{"formula": "rhombohedral magnesium tin nitride", "sg": "R3m", "xc": "DFT (r2SCAN)", "remark": "doubtful: so small a gap may close between the k-points", "calculated band gap [eV]": 0.0, "lab value": "MgSnN2 (alloy, Fm-3m): band gap = 2.3 eV"}
{"formula": "rhombohedral LuAgNF", "sg": "R3m", "xc": "MS2", "electron effective mass [m_e]": 0.44}
{"formula": "δ′-niobium nitride", "sg": "P63/mmc", "case": "+2.4% [0001] uniaxial strain, lateral dimensions fixed", "xc": "PET-MAD-S 1.6 (machine-learned potential)", "energy relative to the unstrained cell [meV/atom]": 11.26, "uniaxial stress, positive in tension [GPa]": 14.26}
{"formula": "tetragonal Ti2NiSi", "sg": "I-4m2", "case": "lattice parameters set to Mn2NiSi values", "xc": "revTPSS", "density of states within about 0.2 eV of the Fermi level [states/eV per atom]": 0.679, "mean Fermi velocity [10⁵ m/s]": 2.357, "largest spin moment on one atom [μB]": 0.000}
{"formula": "ilmenite-type lithium metaarsenate", "sg": "R-3", "case": "(0001) biaxial strain, ε = +1.6%", "xc": "DFT-PBEsol", "energy relative to the unstrained cell [meV/atom]": 5.692, "mean in-plane stress, positive in tension [GPa]": 6.259}
{"formula": "orthorhombic TaNb2N3", "sg": "Amm2", "case": "uniaxial strain ε = +1.5% along [100]", "xc": "DFT-PBE", "density of states within about 0.2 eV of the Fermi level [states/eV per atom]": 0.078}
{"formula": "HgZn3Se2Te2", "sg": "P3m1", "case": "-3% biaxial strain in the (0001) plane", "xc": "PBEsol+D3(BJ)", "calculated band gap [eV]": 0.0}
{"formula": "MgZrSb2", "sg": "R-3m", "xc": "DFT-PBE", "volume [Å³/atom]": 27}
{"formula": "HfTi3C2N2", "sg": "Pmm2", "case": "+1.5% uniaxial strain along [010]", "xc": "DFT-PBEsol", "volume [Å³/atom]": 10}
{"formula": "rhombohedral silver orthoborate", "sg": "R32", "case": "uniaxial strain ε = -1.2% along [0001]", "xc": "DFT-PBEsol", "energy relative to the unstrained cell [meV/atom]": 0.386, "uniaxial stress, positive in tension [GPa]": -0.624}
{"formula": "matlockite (PbFCl)", "sg": "P4/nmm", "case": "+1.5% biaxial strain in the (001) plane", "xc": "HSE06@PBE", "calculated band gap [eV]": 4.5, "lab value": "unstrained PbFCl (P4/nmm): band gap = 5.2 eV (single crystal, reflection spectroscopy)"}
{"formula": "trigonal Li3Ag3F5Br", "sg": "P3m1", "xc": "SevenNet-l3i5 (machine-learned potential)", "remark": "without LO-TO splitting", "highest zone-center phonon [cm-1]": 489}
{"formula": "WPCl", "case": "sheet, +2% biaxial strain in its plane", "xc": "HSE06@PBE", "calculated band gap [eV]": 1.4}
{"formula": "rhombohedral Ba2SrSeO6", "sg": "R-3", "xc": "DFT-PBEsol", "density [g/cm³]": 6.142, "mean distance to the nearest neighbour [Å]": 2.097, "lattice constant a [Å]": 5.901, "lattice constant c [Å]": 14.45, "mean distance from the Se site to its 6 nearest neighbours [Å]": 1.819}
{"formula": "tetragonal ordered Zr0.5Ti0.5O2", "sg": "P-4m2", "case": "under 10 GPa pressure", "xc": "DFT-PBE", "remark": "doubtful", "hole mass (harmonic mean over directions) [m_e]": 1.356}
{"formula": "cubic PtCuTi", "sg": "F-43m", "xc": "DFT-PBEsol", "magnetic moment [μB/atom]": 0.3}
{"formula": "face-centered cubic rhodium", "xc": "PBE+SOC", "volume [Å³/atom]": 14, "lab value": "volume = 13.75 Å³/atom (diffraction)"}
{"formula": "LaPd2P2", "sg": "I4/mmm", "case": "on the lattice of LaNi2P2", "xc": "DFT-PBE", "density of states within about 0.2 eV of the Fermi level [states/eV per atom]": 0.281}
{"formula": "Al4P3As", "sg": "Cm", "xc": "DFT (r2SCAN)", "hole mass (harmonic mean over directions) [m_e]": 0.336}
{"formula": "cubic Li2NiIn", "sg": "F-43m", "xc": "DFT-PBEsol", "formation energy [eV/atom]": -0.2}
{"formula": "rhombohedral silver gallium oxide", "sg": "R3m", "xc": "revPBE", "remark": "doubtful: it includes the strain energy of another functional's geometry", "formation energy [eV/atom]": -1.0}
{"formula": "monoclinic ordered Mg0.5Cd0.5Cu2SiSe4", "sg": "Pm", "case": "(001) biaxial strain, ε = +1%", "xc": "CHGNet 0.3.0 (machine-learned potential)", "volume [Å³/atom]": 23}
{"formula": "orthorhombic Hf4ZrCN4", "sg": "Imm2", "case": "(001) biaxial strain, ε = -1.6%", "xc": "LAK", "density of states within about 0.2 eV of the Fermi level [states/eV per atom]": 0.267}
{"formula": "orthorhombic ordered Ba0.5Ca0.5TiO3", "sg": "Amm2", "xc": "DFT-PBEsol", "hole mass (harmonic mean over directions) [m_e]": 1.310}
{"formula": "PtMn", "sg": "P4/mmm", "case": "+0.5% biaxial strain in the (110) plane", "xc": "optB88-vdW", "remark": "not the ground state", "density of states within about 0.2 eV of the Fermi level [states/eV per atom]": 0.504, "mean Fermi velocity [10⁵ m/s]": 5.313, "spin polarisation near the Fermi level [%]": -32.73, "largest spin moment on one atom [μB]": 3.795, "energy relative to the unstrained cell [meV/atom]": 0.572, "mean in-plane stress, positive in tension [GPa]": 1.207, "lab value": "unstrained PtMn (P4/mmm): ordered moment = 4.3 μB (for Mn, atomically ordered)"}
{"formula": "rock-salt niobium carbide", "sg": "Fm-3m", "case": "(111) biaxial strain, ε = -4.5%", "xc": "MACE-MPA-0 (machine-learned potential)", "remark": "without LO-TO splitting", "highest zone-center phonon [cm-1]": 503, "lab value": "unstrained NbC (Fm-3m): zone-centre TO phonon = 17 THz (zone-centre optical mode, TO and LO not distinguished)"}
{"formula": "orthorhombic HfCoPdSi2", "sg": "Cmme", "xc": "PET-OMat-S (machine-learned potential)", "shear modulus (Hill average) [GPa]": 70.91, "Young's modulus (Hill average) [GPa]": 186.8, "Poisson's ratio (Hill average)": 0.317, "longitudinal speed of sound in a polycrystal [km/s]": 5.388, "transverse speed of sound in a polycrystal [km/s]": 2.790, "elastic Debye temperature [K]": 380.6}
{"formula": "hexagonal tungsten mononitride", "sg": "P-6m2", "xc": "MACE-MPA-0 (machine-learned potential)", "volume [Å³/atom]": 10, "lab value": "volume = 10.23 Å³/atom (diffraction)"}
{"formula": "cubic YIn3N4", "sg": "Pm-3m", "xc": "DFT-PBE", "remark": "doubtful", "density of states within about 0.2 eV of the Fermi level [states/eV per atom]": 0.028}
{"formula": "GeSi3C3Sn", "sg": "P3m1", "xc": "DFT (r2SCAN)", "lattice constant a [Å]": 3.383, "lattice constant c [Å]": 11.38, "density [g/cm³]": 4.590, "mean distance to the nearest neighbour [Å]": 1.992, "shortest distance from C to its first shell of neighbours [Å]": 1.856, "longest distance from C to its first shell of neighbours [Å]": 2.226}
{"formula": "hexagonal NiCu2Sn", "sg": "P-6m2", "case": "lattice parameters set to AgCu2Sn values", "xc": "DFT (LDA)", "calculated band gap [eV]": 0.0}
{"formula": "rhombohedral rhodium(III) sulfide", "sg": "R-3c", "xc": "DFT (r2SCAN)", "calculated smallest direct gap [eV]": 0.803, "lab value": "Rh2S3 (orthorhombic, Pbcn): band gap = 0.8 eV (thermal gap)"}